DFT results

## LaMg3InAs4 (P3m1)
r²SCAN+rVV10 results
volume: 24.6 Å³ per atom

## B3N8P3 (No. 159)
DFT-HSE06 results
volume: 8.3 Å³ per atom

## Pt2In2Te5 (P-3m1)
r²SCAN+rVV10 results
volume: 28.1 Å³ per atom

## CrN6Ta3 (No. 2)
DFT-r2SCAN results
volume: 12.0 Å³ per atom

## MgZrSe3 (Fddd)
r²SCAN+rVV10 results
volume: 24.1 Å³ per atom

## N2TeTh2 (No. 139)
r²SCAN+rVV10 results
volume: 21.9 Å³ per atom
measured: volume = 21.81 Å³/atom (diffraction)

## CaSn4Sr (No. 164)
DFT-r2SCAN results
volume: 31.8 Å³ per atom

## CoSi2Sn (No. 164)
DFT-r2SCAN results
volume: 16.2 Å³ per atom